crystal, symmetry, case, functional, remark, result, experiment
ordered Hf0.75Zr0.25O2, "Pmm2, #25", (010) plane strained biaxially by +1.5%, r2SCAN+rVV10, doubtful: the result may have an error that comes from the set-up or the analysis, electron effective mass 1.09 m₀, -
hexagonal La2O3, "P-3m1, #164", uniaxial [1-100] strain of +1.5%, LDA, -, volume 15.9 Å³ per atom, unstrained La2O3 (Ia-3): volume 18.62 Å³/atom (diffraction)
Ti2MoVSi4 (titanium molybdenum vanadium silicide), "Pmm2, #25", -, PET-OMat-S (machine-learned potential), without LO-TO splitting, highest-frequency Γ mode without LO–TO splitting 422 cm⁻¹, -
HgSiN2, "P3m1, #156", -, MACE-MPA-0 (machine-learned potential), without LO-TO splitting, highest-frequency Γ mode without LO–TO splitting 999 cm⁻¹, -
BaSrMo2O6, P4/mmm, +2% biaxial strain in the (110) plane, PBEsol, doubtful, strain energy per atom 10.23 meV per atom, -
GeSn2N4, "P2_1/m, #11", -, LDA, -, volume 14.7 Å³ per atom, -
ordered AlP0.25As0.75, "P-43m, #215", -, r²SCAN, -, volume 22.3 Å³ per atom, -
W, -, -, PBEsol, -, compression modulus 325 GPa, "bulk modulus 300 GPa (single crystal, from single-crystal elastic constants)"
Ba2AlNbO6, P4/mmm, on the lattice of Pb2AlNbO6, PBE, -, C33 290.6 GPa; C44 128.9 GPa, -
Zn2SnSiO6, "R3, #146", (0001) plane strained biaxially by +3%, rigid-ion Morse (force field), -, strain energy per atom 22.76 meV per atom; average of the two in-plane principal stresses (tension taken as positive) 11.30 GPa, -
cubic SrTiO3, -, uniaxial [001] strain of -1%, PBE, doubtful, reciprocal of the direction-averaged inverse hole effective mass 1.187 m₀, -
V6SiAs, Pm-3, -1.5% uniaxial strain along [001], r²SCAN, -, volume 12.9 Å³ per atom, -
AgNbO3 (silver niobium oxide), "Pm-3m, #221", in the unit cell of NaNbO3, r²SCAN, -, mean nearest-neighbour distance 2.137 angstrom; Ag-site bond length averaged over the 12 nearest neighbours 2.790 angstrom, -
Pb2ZrHfO6 (lead zirconium hafnium oxide), "Amm2, #38", -, MACE-MPA-0 (machine-learned potential), -, frequency of the lowest Γ-point optical mode (negative values denote imaginary frequencies) -62.79 cm⁻¹, -
PbTiO2Se, "Pmm2, #25", -, SevenNet-0 (machine-learned potential), -, volume 18.4 Å³ per atom, -
RbAu3S2 (rubidium gold sulfide), "C2/m, #12", -, RPBE, doubtful: it includes the strain energy of another functional's geometry, formation enthalpy -0.26 eV/atom, -